Computed values

- YRh2As2 [P4/nmm], (100) surface plane, film thickness 4.2 Å: DFT (PBEsol) surface energy 1.20 J/m2
- strontium stannate [Imma], Ti-on-Sn substitution, 1 in every 8 substituted: hybrid DFT (HSE06) calculated largest Eg near the Fermi energy 4.047 eV, calculated electronic gap between occupied and empty levels 4.047 eV; vs experiment: undoped SrSnO3 (Pnma): band gap = 4.1 eV
- VSnS4 [P2_1/c]: DFT (r2SCAN) average DOS within approximately ±0.4 eV of the Fermi level 0.346 states/eV per atom, spin polarization ratio near the Fermi energy 36.43 %, max. atomic spin moment ms 1.776 Bohr magnetons
- HfAuAg [I4mm], neutral Hf vacancy defect, relative to the pure elements, supercell of 27 atoms: BEEF-vdW defect formation enthalpy ΔHf 0.70 eV
- LiScPdSn [F-43m]: hybrid DFT (HSE06) calculated largest Eg near the Fermi energy 0.599 eV, calculated electronic gap between occupied and empty levels 0.599 eV
- SrMgGe [Pnma], (001) surface plane, film thickness 8.5 Å: DFT (PBEsol) electron affinity (EA) 2.26 eV
- Au4Cu4Ge [I4/mmm], (001) surface plane, film thickness 3.8 Å: r2SCAN+SOC (remark: doubtful: it includes the strain energy of another functional's geometry) surface energy 1.23 J/m2
- V7Zn [R-3m], neutral vanadium vacancy defect (next to 13 V and 1 Zn), Zn-rich limit, 32-atom supercell: r2SCAN+D3(BJ)-ATM defect formation enthalpy ΔHf 3.08 eV
- Ag7Cu [Cmmm]: DFT (PBEsol) formation energy 0.04 eV/atom
- TiV2C2 [Immm], N-on-C substitution, N doping level: 25%: PBEsol+DMFT max. long-lived d moment (PM state) 0.103 Bohr magnetons, maximum equal-time d-shell moment 1.772 Bohr magnetons
- Fe4PdNi7 [P-1], (001) surface plane, film thickness 18.4 Å: WC work function 4.76 eV
- Y2Sc5InN8 [R3m], S-on-N substitution (site 3 of 8), 1 in every 24 substituted: DFT (r2SCAN) unit-cell edge length a 3.291 Å, cell parameter along the c axis 64.28 Å, mean dopant–neighbour distance over the 6 closest atoms 2.562 Å, lattice volume change on a per-atom basis 1.848 %
- Cd4Zn3SeS6 [C2], pair in the close arrangement: rev-vdW-DF2 (remark: doubtful: it includes the strain energy of another functional's geometry) pair binding energy (negative = bound) 0.004 eV
- Sr6NiPt [P312]: vdW-DF3-opt1 excess enthalpy over a mechanical mixture of P6322 Sr3Pt and P6322 Sr3Ni 0.725 meV per atom
- Ge2Sb4STe7 [Cm], neutral Te vacancy defect (site 5 of 7), relative to the pure elements, supercell of 42 atoms: optB86b-vdW (remark: doubtful: it includes the strain energy of another functional's geometry) defect formation enthalpy ΔHf 1.52 eV
- Hf3Ge2 [P4/mbm], Cd-on-Hf substitution (4-fold site), 1 in every 18 substituted: DFT (r2SCAN) unit-cell edge length a 7.106 Å, cell parameter along the c axis 3.711 Å, mean dopant–neighbour distance over the 4 closest atoms 2.840 Å, lattice volume change on a per-atom basis -0.066 %